r2SCAN+rVV10 run on trigonal Bi2Ge2Te5 finished: density ρ = 7.14 g/cm3, cohesive energy = 3.01 eV per atom [experiment: density = 7.28 g/cm³ (trigonal, 87 K, from X-ray cell)]
HSEsol run on tetragonal RbAgTe (P4/nmm) finished: magnetic moment = 0.00 μB/atom
r2SCAN+rVV10 run on trigonal LiI7O18 (P3) finished: ΔH_f = -0.40 eV per atom
DFT (r2SCAN) run on Gd3Si2H4 (Cmmm) finished: magnetic moment = 0.00 μB/atom
DFT (r2SCAN) run on orthorhombic URuSi (Pnma) finished: magnetic moment = 0.00 μB/atom
DFT (r2SCAN) run on hexagonal ScCo2C2 (P63/mmc) finished: density ρ = 6.19 g/cm3, energy relative to the most stable decomposition products = 53 meV per atom, cohesive energy = 5.97 eV per atom, electronic DOS g(E_F) = 0.61 per eV per atom
DFT (r2SCAN) run on MnCoB (Pnma) finished: atomic volume = 9.5 Å³ per atom
DFT (r2SCAN) run on Co2Si2O7 (P-31m) finished: ΔH_f = -2.15 eV per atom
r2SCAN+U run on tetragonal Mn7O4F6 (I-4m2) finished: density ρ = 4.45 g/cm3, energy relative to the most stable decomposition products = 58 meV per atom
DFT (PBE) run on tetragonal RbNaO (P4/nmm) finished: calculated smallest direct gap = 2.11 eV
r2SCAN+rVV10 run on orthorhombic Cs3Sr2MgBi3 (Cmme) finished: density ρ = 5.00 g/cm3, cohesive energy = 2.55 eV per atom
HSEsol run on monoclinic BaSrHg2O4 (C2/m) finished: atomic volume = 21.3 Å³ per atom
DFT (r2SCAN) run on hexagonal europium trichloride finished: ΔH_f = -2.27 eV per atom [experiment: formation enthalpy = -220.4 kcal/mol (298 K, critical evaluation of experiments)]
DFT (r2SCAN) run on cubic Zn3NiS4 (Pm-3m) finished: density ρ = 5.07 g/cm3, energy relative to the most stable decomposition products = 249 meV per atom, cohesive energy = 3.21 eV per atom
r2SCAN+rVV10 run on AuPS4 (C2/c) finished: density ρ = 3.85 g/cm3, cohesive energy = 3.46 eV per atom
r2SCAN+rVV10 run on tetragonal KLiTe (P4/nmm) finished: atomic volume = 29.4 Å³ per atom [experiment: volume = 30.12 Å³/atom (diffraction)]
DFT (r2SCAN) run on orthorhombic TiMo2C2 (Pbcn) finished: B_0 = 263 GPa
DFT (r2SCAN) run on trigonal BiCrTeO6 (P312) finished: atomic volume = 12.8 Å³ per atom
DFT (r2SCAN) run on LiNbO3-type ferrous titanate (remark: the magnetic order is undecided) finished: magnetic moment = 0.00 μB/atom
hybrid DFT (HSE06) run on Sr2(NO3)(OH)3 (P-62m) finished: calculated energy gap = 4.97 eV
r2SCAN+rVV10 run on CrO2F2 (P21/c) finished: ΔH_f = -2.02 eV per atom
DFT (r2SCAN) run on tetragonal NaSc(CO3)2 (P-4m2) finished: magnetic moment = 0.00 μB/atom
DFT (r2SCAN) run on La2Cu8Zn9 (R-3m) finished: density ρ = 7.90 g/cm3, energy relative to the most stable decomposition products = 30 meV per atom, cohesive energy = 2.96 eV per atom, electronic DOS g(E_F) = 0.38 per eV per atom
DFT (r2SCAN) run on cubic NiPd3 (Pm-3m) finished: density ρ = 11.20 g/cm3, energy relative to the most stable decomposition products = 51 meV per atom, cohesive energy = 4.21 eV per atom, electronic DOS g(E_F) = 1.29 per eV per atom